Calculated properties

At the DFT-PBEsol level, orthorhombic HgCd2S2Se [Imm2] shows a modulus of rigidity (Hill average) of 16.30 GPa, a Hill-averaged Young's modulus of 44.70 GPa, a VRH Poisson's ratio of 0.371, a longitudinal acoustic velocity (polycrystalline average) of 3.638 km/s and a shear sound speed (polycrystalline) of 1.646 km/s. According to WC, quaternary Heusler CoFeCrGe [F-43m] has an enthalpy of formation of -0.1 eV/atom. At the DFT-HSE06 level, monoclinic ordered W1.5Mo0.5TaAl [Pm] shows a computed band-gap energy of 0.0 eV. At the PET-OMat-S (machine-learned potential) level, orthorhombic Mn2PdCo3 [Amm2] shows a wavenumber of the lowest-lying optical phonon at the Brillouin zone centre (negative if imaginary) of 102.0 cm⁻¹. At the DFT-PBEsol level, tetragonal ordered NiMoSi1.5Ge0.5 [P4mm] shows a N(E) within ~0.2 eV of E_F of 0.728 states/eV per atom. According to optPBE-vdW, cubic InCuIrTi [F-43m] has an enthalpy of formation of -0.3 eV/atom. At the DFT-PBEsol level, SnMgS2 [I-42d] shows an enthalpy of formation of -0.7 eV/atom. According to PET-OMat-S (machine-learned potential), rhombohedral HfCaCl6 [R-3] has a stiffness matrix element C44 of 15.71 GPa, a VRH Poisson's ratio of 0.173, a longitudinal acoustic velocity (polycrystalline average) of 2.941 km/s, a shear sound speed (polycrystalline) of 1.850 km/s and a Debye temperature Θ_D from the average sound velocity of 198.2 K. According to DFT-r2SCAN, monoclinic CrMnF5 [C2/c] (remark: doubtful) has a m_h* (harmonic average over directions) of 1.893 m₀. According to mBEEF, tetragonal Ag2TaHf5 [P-4m2] (uniaxial [001] strain of +2.4%) has a computed band-gap energy of 0.0 eV. According to SevenNet-l3i5+D3(BJ) (machine-learned potential), monoclinic InCdAgSe3 [Cc] has a modulus of rigidity (Hill average) of 11.19 GPa, a Hill-averaged Young's modulus of 31.19 GPa, a frequency of the highest optical mode at Γ in the computed cell of 212.5 cm⁻¹, an energy difference ΔE with respect to the Cm arrangement having 71% dissimilar-atom pairs of -0.702 meV per atom, a VRH Poisson's ratio of 0.394 and a longitudinal acoustic velocity (polycrystalline average) of 3.366 km/s. According to rev-vdW-DF2, triclinic IrLi2Br2Cl4 [P-1] ((001) biaxial strain, ε_∥ = +2%, ε_⊥ = 0) has a N(E) within ~0.2 eV of E_F of 0.820 states/eV per atom, an E_strained − E_unstrained of 2.744 meV per atom and a half-trace of the in-plane stress tensor (compression negative) of 1.129 GPa. According to DFT-PBEsol, vacancy-ordered double perovskite rubidium hexachloroplatinate has a wavenumber of the lowest-lying optical phonon at the Brillouin zone centre (negative if imaginary) of 44.53 cm⁻¹, a mean electronic dielectric constant ε_∞ of 3.342, an isotropically averaged refractive index n(λ → ∞) of 1.828 and a birefringence (n_e − n_o) of 0.000. When it is measured, the refractive index is 1.817 (powder, at 589 nm, grain immersion in white light). According to PET-OMat-S (machine-learned potential), tetragonal SnK2I6 [P4/mnc] (remark: without LO-TO splitting) has a highest Γ-point phonon frequency of 149 cm⁻¹. At the DFT-PBEsol level, rhombohedral HfZn2GeO6 [R3] shows an average electron effective mass of 0.31 m₀. According to BLYP, orthorhombic PdFeBaP2 [F222] (using the BaFeNiP2 cell parameters) has a computed band-gap energy of 0.0 eV. According to MS2, trigonal AlIn3N3As [P3m1] has a computed band-gap energy of 0.0 eV. According to DFT-HSE06, SrPd5 [F-43m] has a cell volume per atom of 18 A^3/atom. As measured, SrPd5 (P6/mmm) has a volume of 18.66 Å³/atom (diffraction). At the HSEsol level, cubic In4Ni [Im-3m] shows a B_0 of 72 GPa. According to rev-vdW-DF2, trigonal SnHfZrTe6 [P3m1] has an enthalpy of formation of -0.6 eV/atom. According to MN15-L, orthorhombic VTaNb2Ge2 [Immm] has a N(E) within ~0.2 eV of E_F of 0.572 states/eV per atom. At the LDA (VWN) level, tetragonal Bi3Tl4Sb [I4/mmm] shows a computed band-gap energy of 0.0 eV. According to DFT-r2SCAN, CeAuOS [Cmme] has a N(E) within ~0.2 eV of E_F of 1.805 states/eV per atom, a near-E_F spin polarization of 87.38 % and a maximum spin magnetic moment on a single atom of 0.729 μB. At the PET-OMat-S (machine-learned potential) level, trigonal Al3Ti3CN5 [P3m1] shows an enthalpy of formation of -1.3 eV/atom.